Computed values

According to mBJ, beta-NaN$_{3}$ has a computed min. direct gap of 5.711 eV.
Experimentally, unstrained BN (F-43m) has a volume of 5.91 Å³/atom (diffraction). According to LDA, BN (P$\bar{6}$m2, #187) (-3% biaxial strain in the (0001) plane) has a volume of 8.1 A^3/atom.
According to PBEsol, ScGaAl$_{2}$N$_{4}$ (I$\bar{4}$, #82) (remark: without LO-TO splitting) has an ω$_{max}$(Γ) of 678 cm-1.
At the TASK level, Al$_{3}$P$_{2}$Sb (I$\bar{4}$m2, #119) (remark: doubtful) shows a hole effective mass (harmonic mean over directions) of 0.323 m_e.
At the SevenNet-0 (machine-learned potential) level, fluorite CeO$_{2}$ (+2% biaxial strain in the (001) plane) shows a strain-induced change in total energy of 11.30 meV atom⁻¹ and an average in-plane stress (tensile positive) of 6.635 GPa.
According to vdW-DF2, Ba$_{2}$NH (R$\bar{3}$m, #166) has a formation energy of -0.92 eV per atom.
According to PBEsol, InGaNAs (P3m1, #156) has a near-Fermi-level density of states (DOS, window half-width ≈ 0.2 eV) of 0.336 states/eV per atom.
When ZnTe (F-43m) is measured, the hole mass is 0.65 m_e (zincblende). According to GLLB-SC, ZnTe (F$\bar{4}$3m, #216) has a hole effective mass (harmonic mean over directions) of 0.213 m_e.
According to LDA, Ga3AlP4 (P3m1) has a volume of 19.7 A^3/atom.
At the r2SCAN level, GaBPSb (P3m1, #156) shows an electron effective mass m* of 0.30 m_e.
At the PBEsol level, WNb$_{2}$CN$_{2}$ (P$\bar{6}$m2, #187) shows a formation energy of -0.75 eV per atom.
According to PBE, NaNGeO (R3m, #160) has a computed min. direct gap of 0.727 eV.
Experimentally, YVO4 (I41/amd) has a volume of 13.28 Å³/atom (diffraction). At the PET-OMAD-S (machine-learned potential) level, YVO$_{4}$ (I4$_{1}$/amd, #141) shows a volume of 13.1 A^3/atom.
At the GW (G0W0 from LDA) level, ordered Sc$_{0.5}$In$_{0.5}$N (P4/mmm, #123) (at 12 GPa) shows a computed E$_{gap}$ of 1.80 eV.
At the rigid-ion Morse (force field) level, TiSiO$_{4}$ (Cmmm, #65) shows a bulk modulus B$_{0}$ of 268 GPa.
When unstrained InP (F-43m) is measured, the volume is 25.41 Å³/atom (diffraction). According to LDA, zinc-blende InP (F$\bar{4}$3m, #216) (+1% uniaxial strain along [111]) has a volume of 25.2 A^3/atom.
At the PBEsol level, TaMoCAs (P3m1) shows a lowest zone-center optical phonon frequency (negative if imaginary) of 152.8 cm-1, a phonon-limited basal-plane resistivity at 300 K of 65.48 μΩ cm, an e-ph resistivity at 300 K (I ∥ c) of 42.65 μΩ cm, an electron-phonon coupling strength λ of 0.437 and an electronic mean free path at T = 300 K of 4.939 nm.
According to PBE, IrCu (P$\bar{6}$m2, #187) has a bulk modulus B$_{0}$ of 234 GPa.
Experiment gives TiCoSb (F-43m) a highest zone-centre phonon of 264 cm⁻¹ (half-Heusler, 300 K, Raman spectroscopy). At the PBEsol level, half-Heusler TiCoSb (F$\bar{4}$3m, #216) (remark: without LO-TO splitting) shows an ω$_{max}$(Γ) of 264 cm-1.
Experiment gives Ga2Cu (P4/mmm) a volume of 15.59 Å³/atom (diffraction). At the r2SCAN level, Ga$_{2}$Cu (P$\bar{3}$m1, #164) shows a volume of 14.9 A^3/atom.
Experiment gives LaAlO3 (R-3c) at ambient pressure a volume of 10.85 Å³/atom (diffraction). According to PET-MAD-S 1.6 (machine-learned potential), rhombohedral LaAlO3 (R-3c) (at 2 GPa) has a volume of 10.7 A^3/atom.
Experiment gives MgSiO3 (R-3) at ambient pressure a transverse speed of sound of 5.84 km/s (Brillouin scattering) and a Debye temperature of 943 K (from elastic constants, from the density and sound velocities measured by Weidner and Ito). Experiment gives MgSiO3 (akimotoite, R-3) at ambient pressure a Poisson's ratio of 0.24. Experiment gives MgSiO3 (ilmenite structure, R-3) at ambient pressure a C44 of 106 GPa (298 K). Experiment gives MgSiO3 (ilmenite, R-3) a longitudinal speed of sound of 10.11 km/s (298 K, VRH aggregate from single-crystal moduli). At the PET-OMAD-S (machine-learned potential) level, MgSiO$_{3}$ ilmenite (at 9 GPa) shows a stiffness matrix element C44 of 122.1 GPa, a Poisson's ratio from the Hill-averaged bulk and shear moduli of 0.256, a longitudinal wave velocity of the polycrystalline aggregate of 10.37 km/s, an aggregate shear-wave velocity V$_{S}$ of 5.940 km/s and a Debye temperature (elastic) of 963.3 K.
According to PET-OMAD-S (machine-learned potential), matlockite (PbFCl) has a bulk modulus B$_{0}$ of 54 GPa.
According to WC, ordered ZnS$_{0.5}$Te$_{0.5}$ (R3m, #160) (-1.5% uniaxial strain along [0001]) (remark: doubtful: the gap is so narrow that the bands may be inverted) has an electron effective mass m* of 0.11 m_e.
According to r2SCAN, B2 CoAl (Pm-3m) (-1.6% biaxial strain in the (001) plane) has a volume of 11.0 A^3/atom.
According to PBEsol, NbO (Pm-3m) (at 3 GPa) has a bulk modulus B$_{0}$ of 279 GPa.
In experiments on AlP (F-43m), the formation enthalpy is -39.8 kcal/mol (298 K). At the PET-OMAD-S+D3(BJ) (machine-learned potential) level, zinc-blende AlP (F$\bar{4}$3m, #216) shows a formation energy of -0.51 eV per atom.
According to PET-MAD-S 1.6 (machine-learned potential), 2H-Ag (+1% biaxial strain in the (0001) plane) has a lowest zone-center optical phonon frequency (negative if imaginary) of 68.02 cm-1.
According to PBE+D3(BJ), tetragonal GeO$_{2}$ (-3.6% biaxial strain in the (001) plane) has a strain-induced change in total energy of 30.83 meV atom⁻¹ and an average in-plane stress (tensile positive) of -14.88 GPa.
Experiment gives Ta2B (C16 (Al2Cu type), I4/mcm) a band gap of 0 eV (a metal, no gap). According to PBE, Ta$_{2}$B (P$\bar{3}$m1, #164) has a computed E$_{gap}$ of 0.00 eV.
In the lab, Al4C3 (R-3m) shows a volume of 11.42 Å³/atom (diffraction). According to PBEsol, rhombohedral Al$_{4}$C$_{3}$ has a volume of 11.5 A^3/atom.
At the PBE level, AuIn$_{2}$ (Fm$\bar{3}$m, #225) shows a near-Fermi-level density of states (DOS, window half-width ≈ 0.2 eV) of 0.351 states/eV per atom, an avg. Fermi velocity v$_{F}$ of 11.51 10⁵ m/s, a G$_{Hill}$ of 18.00 GPa, a VRH Young's modulus of 48.49 GPa, a stiffness matrix element C11 of 74.61 GPa and a stiffness matrix element C12 of 42.10 GPa.